First-principles data

Within EAM (force field), Pd2PtAu (space group P4/mmm) (on the lattice of Pd2CoAu) (remark: without LO-TO splitting) is found to have a maximum zone-center phonon frequency (no LO-TO splitting) of 204 cm-1.
Within HSE12s, monoclinic B₄N₂AsP (space group Pm) (pressure: 4.5 GPa) (remark: without LO-TO splitting) is found to have a maximum zone-center phonon frequency (no LO-TO splitting) of 1085 cm-1.
Within DFT (PBEsol), monoclinic ordered CuIn₀.₅Ga₀.₅SeTe (space group C2) (+3% equibiaxial strain in (001)) (remark: without LO-TO splitting) is found to have a maximum zone-center phonon frequency (no LO-TO splitting) of 200 cm-1.
Within SevenNet-0 (machine-learned potential), trigonal ordered Ga₀.₇₅Al₀.₂₅P₀.₅Sb₀.₅ (space group P3m1) (same cell size and shape as Ga₃AlAs₂Sb₂) (remark: without LO-TO splitting) is found to have a maximum zone-center phonon frequency (no LO-TO splitting) of 380 cm-1.
Within DFT (PBEsol), cubic RbBaSb (space group F4̄3m) (remark: without LO-TO splitting) is found to have a maximum zone-center phonon frequency (no LO-TO splitting) of 97 cm-1.
Within DFT (PBEsol), tetragonal VMn₂ (space group I4/mmm) (remark: without LO-TO splitting) is found to have a maximum zone-center phonon frequency (no LO-TO splitting) of 343 cm-1.
In the lab, ZrSiO4 (I41/a) shows a highest zone-centre phonon of 887 cm⁻¹ (298 K, Raman). scheelite-type zirconium silicate was studied in hybrid DFT (HSE06) (remark: without LO-TO splitting), where its maximum zone-center phonon frequency (no LO-TO splitting) equals 896 cm-1.
tetragonal MnAu₄ (space group I4/m) was studied in MACE-MPA-0 (machine-learned potential) (remark: without LO-TO splitting), where its maximum zone-center phonon frequency (no LO-TO splitting) equals 142 cm-1.
Within DFT (r2SCAN), orthorhombic ordered Pd₃In₁.₅Ga₀.₅Mg (space group Cmmm) (remark: without LO-TO splitting) is found to have a maximum zone-center phonon frequency (no LO-TO splitting) of 278 cm-1.
Heusler MnCo₂Sn was studied in SevenNet-l3i5 (machine-learned potential) (remark: without LO-TO splitting), where its maximum zone-center phonon frequency (no LO-TO splitting) equals 205 cm-1.
orthorhombic VNb (space group Cmmm) was studied in PET-OMAD-S (machine-learned potential) (remark: without LO-TO splitting), where its maximum zone-center phonon frequency (no LO-TO splitting) equals 222 cm-1.
Within DFT (r2SCAN), rhombohedral BaCu₄P₂ (space group R3̄m) (remark: without LO-TO splitting) is found to have a maximum zone-center phonon frequency (no LO-TO splitting) of 298 cm-1.
Within DFT (r2SCAN), monoclinic CdAlGaSe₂Te₂ (space group C2) (remark: without LO-TO splitting) is found to have a maximum zone-center phonon frequency (no LO-TO splitting) of 340 cm-1.
Measurements on WSe2 (P63/mmc) find a highest zone-centre phonon of 310 cm⁻¹ (resonant Raman scattering). Within rev-vdW-DF2, 2H-tungsten diselenide (remark: without LO-TO splitting) is found to have a maximum zone-center phonon frequency (no LO-TO splitting) of 300 cm-1.
Within DFT (r2SCAN), trigonal ZnCd₂STe₂ (space group P3m1) (remark: without LO-TO splitting) is found to have a maximum zone-center phonon frequency (no LO-TO splitting) of 274 cm-1.
tetragonal Cs₂NaSbSe₄ (space group I4̄2m) was studied in DFT (r2SCAN) (remark: without LO-TO splitting), where its maximum zone-center phonon frequency (no LO-TO splitting) equals 249 cm-1.
trigonal RbCu₃SSe (space group P3m1) was studied in DFT (r2SCAN) (remark: without LO-TO splitting), where its maximum zone-center phonon frequency (no LO-TO splitting) equals 407 cm-1.
tetragonal Hf₅Cr (space group P4/mmm) was studied in PET-OMat-S (machine-learned potential) (remark: without LO-TO splitting), where its maximum zone-center phonon frequency (no LO-TO splitting) equals 177 cm-1.
orthorhombic YNi₄Si (space group Cmmm) was studied in PET-OMat-S (machine-learned potential) (remark: without LO-TO splitting), where its maximum zone-center phonon frequency (no LO-TO splitting) equals 381 cm-1.
Within AM05+SOC, PbMg2H6 (space group P4/mmm) (remark: without LO-TO splitting) is found to have a maximum zone-center phonon frequency (no LO-TO splitting) of 1694 cm-1.
Experimentally, MgSiO3 (R-3) has a highest zone-centre phonon of 802 cm⁻¹ (powder, 293 K, Raman spectroscopy). Within hybrid DFT (HSE06), high-pressure clinoenstatite (magnesium metasilicate) (space group C2/c) (remark: without LO-TO splitting) is found to have a maximum zone-center phonon frequency (no LO-TO splitting) of 1075 cm-1.
trigonal Ca₂GeS₃ (space group P3̄m1) was studied in DFT (PBEsol) (remark: without LO-TO splitting), where its maximum zone-center phonon frequency (no LO-TO splitting) equals 307 cm-1.
monoclinic ZnSiPSb (space group Cc) (+0.75% equibiaxial strain in (001)) was studied in DFT (PBEsol) (remark: without LO-TO splitting), where its maximum zone-center phonon frequency (no LO-TO splitting) equals 454 cm-1.
Within hybrid DFT (HSE06), monoclinic Sc₂MoAl₂Ga (space group C2/m) (+1.8% shear, axes [010] and [100]) (remark: without LO-TO splitting) is found to have a maximum zone-center phonon frequency (no LO-TO splitting) of 428 cm-1.
BaHfSb2O8 (space group C2/m) was studied in DFT (r2SCAN) (remark: without LO-TO splitting), where its maximum zone-center phonon frequency (no LO-TO splitting) equals 861 cm-1.
Within SevenNet-l3i5 (machine-learned potential), Sc3TiIn4 (space group I4/mmm) (on the lattice of LuSc3In4) (remark: without LO-TO splitting) is found to have a maximum zone-center phonon frequency (no LO-TO splitting) of 186 cm-1.
Within DFT (PBEsol), orthorhombic ordered Ga₀.₅Al₀.₅BP₂ (space group Amm2) (-3% biaxial strain in (001), no Poisson relaxation) (remark: without LO-TO splitting) is found to have a maximum zone-center phonon frequency (no LO-TO splitting) of 711 cm-1.
Within DFT (r2SCAN), orthorhombic B₃N₂P (space group Imm2) (+1.2% equibiaxial strain in (100)) (remark: without LO-TO splitting) is found to have a maximum zone-center phonon frequency (no LO-TO splitting) of 980 cm-1.
cubic Mg₆NPAs₂ (space group Fm3̄m) was studied in GAM (remark: without LO-TO splitting), where its maximum zone-center phonon frequency (no LO-TO splitting) equals 503 cm-1.
rhombohedral ordered Ga₀.₇₅Al₀.₂₅As₀.₅Sb₀.₅ (space group R3m) was studied in MACE-MPA-0 (machine-learned potential) (remark: without LO-TO splitting), where its maximum zone-center phonon frequency (no LO-TO splitting) equals 335 cm-1.
monoclinic Al₄Se₃Po₂ (space group C2/m) was studied in PET-MAD-S 1.6 (machine-learned potential) (remark: without LO-TO splitting), where its maximum zone-center phonon frequency (no LO-TO splitting) equals 314 cm-1.
tetragonal Na₂YGaS₄ (space group I4̄) was studied in PET-OMAD-S (machine-learned potential) (remark: doubtful: it relaxed to a cell whose proportions differ from the given one's by over 8%; without LO-TO splitting), where its maximum zone-center phonon frequency (no LO-TO splitting) equals 339 cm-1.